Computed values

## Ga3Pb (space group Pm-3m)
GGA-PBE results
atomic volume: 22.8 Å3/atom

## fct FePt
GGA-PBE results
atomic volume: 14.0 Å3/atom
measured: volume = 13.80 Å³/atom (diffraction)

## Ag<sub>9</sub>In<sub>2</sub>Sn (space group P2/m)
MACE-MPA-0 (machine-learned potential) results
atomic volume: 19.2 Å3/atom

## EuPbTe2 (space group R-3m)
PET-OMat-S (machine-learned potential) results
atomic volume: 35.8 Å3/atom

## ZrWO5 (space group C2), C2 order
r²SCAN+rVV10 results
atomic volume: 14.3 Å3/atom

## TiTaAgCu2 (space group I4mm)
EAM (force field) results
atomic volume: 15.3 Å3/atom

## Ge<sub>5</sub>SiN<sub>8</sub> (space group Pm)
GGA-PBE results
atomic volume: 12.5 Å3/atom

## Mg<sub>10</sub>GeBi (space group C2), at a pressure of 4.5 GPa
GGA-PBE results
atomic volume: 20.9 Å3/atom

## Sm3La2Fe3Ga2 (space group I213)
GGA-PBE results
atomic volume: 22.0 Å3/atom

## MgHg<sub>2</sub>ZnSe<sub>4</sub> (space group Pmm2)
MACE-MPA-0 (machine-learned potential) results
atomic volume: 28.1 Å3/atom

## LaB<sub>6</sub> (space group Pm-3m)
GGA-PBE results
atomic volume: 10.3 Å3/atom
measured: volume = 10.26 Å³/atom (diffraction)

## CaRuO<sub>2</sub>S (space group P4/mmm)
GGA-PBEsol results
atomic volume: 14.6 Å3/atom

## NaLuO<sub>2</sub> (space group I4<sub>1</sub>/amd)
GGA-PBE results
atomic volume: 12.9 Å3/atom

## HfZrSi<sub>4</sub> (space group F222)
GGA-PBE results
atomic volume: 16.4 Å3/atom

## Sc<sub>2</sub>AlGaN<sub>4</sub> (space group P-1), P-1 ordered phase, 80% dissimilar pairs
GGA-PBE results
atomic volume: 10.4 Å3/atom

## Sr<sub>2</sub>OCl<sub>2</sub> (space group Cmmm)
r²SCAN results
atomic volume: 24.1 Å3/atom